Compound & Space group & Case & expt. & Theory & Remark & Result \\
\hline
Al6Cu4CoIr & #10 & pressure: 8 GPa & - & DFT (PBEsol) & - & volume 12.9 Å³ per atom \\
ordered PbS$_{0.375}$Se$_{0.625}$ & P2/m & - & - & DFT (LDA) & - & energy of formation -0.63 eV per atom \\
MnGa$_4$ & Im$\bar{3}$m & ε$_{biax}$ = +1.2% in the (001) plane & - & DFT (PBE) & - & volume 18.0 Å³ per atom \\
B1 hafnium nitride & - & - & C44 = 150 GPa (rock salt), Poisson's ratio = 0.28 (sound velocity), Debye temperature = 291 K (NaCl type, 298 K, diffraction, X-ray Debye-Waller factors) & DFT (PBEsol) & - & elastic constant C44 126.7 GPa; Poisson's ratio (Hill average) 0.255; longitudinal speed of sound in a polycrystal 6.054 km/s; transverse speed of sound in a polycrystal 3.471 km/s; elastic Debye temperature 509.5 K \\
Al$_2$BN$_3$ & P6$_3$mc & under 12 GPa pressure & - & DFT (PBEsol) & - & calculated smallest direct gap 4.953 eV \\
BeO & F-43m & +0.8% biaxial strain in the (111) plane & unstrained BeO (bromellite, P63mc): highest zone-centre phonon = 1097 cm⁻¹ (Raman) & DFT (PBE) & without LO-TO splitting & top optical phonon 691 cm⁻¹ \\
ordered CdSe$_{0.5}$Te$_{0.5}$ & P3m1 & ε$_{biax}$ = +1.5% in the (0001) plane & - & SevenNet-l3i5 (machine-learned potential) & - & energy relative to the unstrained cell 3.025 meV/atom; mean in-plane stress, positive in tension 0.960 GPa \\
Hf2GeSn & R3m & - & - & DFT (PBEsol) & - & density of states within about 0.2 eV of the Fermi level 0.594 states/eV per atom; mean Fermi velocity 2.748 10⁵ m/s \\